Computed values

Compound	Symmetry	Theory	Volume [Å³ per atom]	expt.
Bi2CoFeO6	R3	DFT-r2SCAN	11.7	-
Y$_7$MoNi$_8$Bi$_8$	F$\bar{4}$3m	HSEsol	21.1	-
pyrite-type ruthenium disulphide	Pa$\bar{3}$	DFT-r2SCAN	14.9	volume = 14.72 Å³/atom (diffraction)
Pr2O2Te	I4/mmm	DFT-r2SCAN	21.9	volume = 21.16 Å³/atom (diffraction)
Hf$_3$CuO	Cmcm	DFT-r2SCAN	15.8	-
K$_2$HfI$_6$	C2/m	r2SCAN+rVV10	40.7	-
PtSnSb	P2/m	DFT-r2SCAN	23.7	-
Zr6AlAs2	P-62m	DFT-r2SCAN	20.4	-
Zr$_{15}$N$_{16}$	P$\bar{1}$	DFT-r2SCAN	12.3	-
Ba$_5$Bi$_2$O$_2$	Pnma	DFT-r2SCAN	36.1	-
Li$_3$Zn$_2$Ga$_9$	Immm	DFT-r2SCAN	17.0	-
Li$_2$PbGeS$_4$	I$\bar{4}$2m	HSE06+D3	19.7	-
Sc3RhO6	R-3	DFT-HSE06	11.5	-
KMgP3O9	P-6c2	DFT-r2SCAN	13.3	volume = 13.19 Å³/atom (diffraction)
Cu$_7$Zn$_4$Si	P$\bar{1}$	DFT-r2SCAN	12.2	-
orthorhombic Ca$_3$AsN	-	r2SCAN+rVV10	21.1	volume = 21.59 Å³/atom (diffraction)